Q: What does DFT-r2SCAN give for the (100) face of ytterbium manganese germanide YbMn2Ge2 (I4/mmm) (slab thickness = 7.8 Å) (remark: 4f levels left out)?
A: The computed band gap is 0.00 eV.

Task: estimate the AM05 result for an intermetallic Fe2RhAu(100) slab (I4/mmm) (slab thickness = 3.8 Å).
Answer: computed band gap 0.00 eV

Q: What does DFT (LDA) give for HfZr2SeSTe4 (Cm)?
A: The computed band gap is 0.00 eV.

Q: What does HSE06+D3(BJ) give for a two-dimensional structure of CuAs2Se (P3m1) (1 monolayer)?
A: The computed band gap is 0.00 eV.

Task: estimate the HISS result for the yttrium aluminum carbide Y6Al2C (Fm-3m).
Answer: computed band gap 0.00 eV

Task: estimate the DFT-PBEsol result for the (110) surface of TaW (Fd-3m) (9.1 Å film).
Answer: computed band gap 0.00 eV

Q: What does DFT-r2SCAN give for an intermetallic Au5Cu3(110) slab (P4/mmm) (slab thickness = 10.0 Å)?
A: The computed band gap is 0.00 eV.

Q: What does DFT-HSE06 give for an intermetallic SrRhGa3(100) slab (I4mm) (slab thickness = 13.0 Å)?
A: The computed band gap is 0.00 eV.

Q: What does DFT-r2SCAN give for a (100)-oriented film of intermetallic AgAl (film thickness ~9 Å, {110}-oriented with respect to the parent cubic axes, Ga in place of the outermost Al)?
A: The computed band gap is 0.00 eV.

Task: estimate the DFT-HSE06 result for a (010)-oriented film of intermetallic TiPd (thickness t ≈ 11 Å (ordered-cell indices), Ni substitution at the outermost Pd sites).
Answer: computed band gap 0.00 eV

Q: What does GW (G0W0 from PBEsol) give for Ga2AlP3 (Cc)?
A: The computed band gap is 2.14 eV.

Task: estimate the DFT-PBEsol result for HHgOF (Pmn21).
Answer: computed band gap 0.29 eV

Task: estimate the DFT-HSE06 result for the manganese platinum sulfide MnPtS4 (P2/m).
Answer: computed band gap 0.22 eV

Task: estimate the HSEsol result for Ca3MgB16 (Pm).
Answer: computed band gap 0.25 eV

Task: estimate the DFT-HSE06 result for GaBi3S3Te2Se (Pm).
Answer: computed band gap 1.31 eV

Q: What does DFT-r2SCAN give for Mg8Pd2Sn3 (Cmmm)?
A: The computed band gap is 0.00 eV.

Task: estimate the HISS result for an intermetallic Nb3Au(110) slab (P4/mmm) (slab thickness = 7.1 Å).
Answer: computed band gap 0.00 eV
Measurements on bulk Nb3Au (Pm-3n) find a band gap of 0 eV (a metal, no gap).

Task: estimate the HSE03 result for a two-dimensional structure of ZrSiTe (P4/nmm) (1 monolayer).
Answer: computed band gap 0.00 eV

Task: estimate the DFT-HSE06 result for Cs6TeSO8F2 (F-43m).
Answer: computed band gap 4.16 eV

Task: estimate the DFT-HSE06 result for SrWO3 (Imma).
Answer: computed band gap 0.00 eV

Task: estimate the DFT-HSE06 result for the (11-20) face of hafnium titanium niobium nitride Hf2TiNbN4 (R3m) (slab thickness = 4.7 Å).
Answer: computed band gap 0.00 eV

Q: What does v2-sregTM give for LaY3Zr4O14 (R-3m)?
A: The computed band gap is 3.26 eV.

Q: What does DFT-PBEsol give for a perovskite RhSmO3(001) slab (slab thickness = 8.0 Å)?
A: The computed band gap is 0.00 eV.

Task: estimate the HSE03 result for a (101)-oriented film of intermetallic Ti4PtZn (thickness of about 9 Å, with substitution of the outermost Ti by Nb).
Answer: computed band gap 0.00 eV